AlBAs2 (No. 160), using the AlBP2 cell parameters
functional: LDA
DOS within ~0.2 eV of E_F: 0.065 states/eV per atom
Hill-averaged shear modulus G_H: 55.74 GPa
Young's modulus (Voigt–Reuss–Hill average): 149.3 GPa
C11: 225.8 GPa
C12: 91.10 GPa
C13: 114.3 GPa

lithium iridium osmium oxide Li2IrOsO6 (No. 148), under biaxial strain of -3% in the (0001) plane
functional: revPBE
DOS within ~0.2 eV of E_F: 0.445 states/eV per atom

211 MAX phase Ti2AlC
functional: GGA-PBE
DOS within ~0.2 eV of E_F: 0.346 states/eV per atom

Ni2OS (P-6m2), at 10 GPa
functional: r²SCAN
DOS within ~0.2 eV of E_F: 0.489 states/eV per atom

titanium tin telluride TiSn2Te6 (No. 164)
functional: optB88-vdW
DOS within ~0.2 eV of E_F: 0.537 states/eV per atom

In2Cd (I4/mmm), on the lattice of Hg2Cd
functional: PBE+D4
DOS within ~0.2 eV of E_F: 0.435 states/eV per atom

intermetallic Li3Al2 (No. 166)
functional: GGA-PBE
DOS within ~0.2 eV of E_F: 0.197 states/eV per atom
direction-averaged Drude plasma frequency: 5.263 eV
in-plane Drude plasma frequency: 5.379 eV
intraband plasma frequency ω_p (E ∥ c): 5.022 eV
orientation-averaged ρλ product: 16.70 10⁻¹⁶ Ω m²
resistivity–mean free path product in the basal plane: 15.75 10⁻¹⁶ Ω m²

tungsten molybdenum nitride WMoN2 (No. 187), under biaxial strain of -2% in the (0001) plane
functional: rSCAN
DOS within ~0.2 eV of E_F: 0.538 states/eV per atom
avg. Fermi velocity v_F: 6.402 10⁵ m/s

HfSe2 (hafnium diselenide) (No. 164), using the HfS2 cell parameters
functional: LDA (VWN)
DOS within ~0.2 eV of E_F: 0.143 states/eV per atom

FeSe (P4/nmm)
functional: r2SCAN+rVV10
remark: not the ground state; doubtful
DOS within ~0.2 eV of E_F: 0.749 states/eV per atom
avg. Fermi velocity v_F: 2.419 10⁵ m/s

Sn2GeSi2 (No. 160)
functional: TPSS
DOS within ~0.2 eV of E_F: 0.209 states/eV per atom

fcc silver, +3.6% [110] uniaxial strain
functional: SCC-DFTB (tight binding)
remark: doubtful: the differences between the cells may be largely numerical noise or rounding
DOS within ~0.2 eV of E_F: 0.340 states/eV per atom
avg. Fermi velocity v_F: 11.65 10⁵ m/s

intermetallic Ru3PtPdNi (No. 25), under biaxial strain of +1% in the (001) plane
functional: LDA
DOS within ~0.2 eV of E_F: 1.534 states/eV per atom

MgNbPBr (No. 25)
functional: GGA-PBEsol
DOS within ~0.2 eV of E_F: 0.640 states/eV per atom
avg. Fermi velocity v_F: 3.482 10⁵ m/s

intermetallic NiFe (No. 221)
functional: LDA (VWN)
DOS within ~0.2 eV of E_F: 1.623 states/eV per atom
avg. Fermi velocity v_F: 2.304 10⁵ m/s
spin polarisation near the Fermi level: -83.35 %
maximum local spin moment: 2.620 μB
measured: NiFe (alloy, Fm-3m): ordered moment 2.6 μB (for Fe, neutron diffuse scattering)

HfNbC2 (R-3m)
functional: GGA-PBEsol
DOS within ~0.2 eV of E_F: 0.313 states/eV per atom
avg. Fermi velocity v_F: 6.424 10⁵ m/s